{"formula": "Y2ScInN4", "sg": "No. 119", "xc": "PBE", "lowest optical phonon at the zone centre (negative if imaginary) [cm⁻¹]": -31.94}
{"formula": "Li8SnO6", "sg": "No. 185", "experimental value": "Li8SnO6 (R-3): volume = 8.77 Å³/atom (diffraction)", "xc": "PET-OMat-S (machine-learned potential)", "volume [Å³ per atom]": 10.2}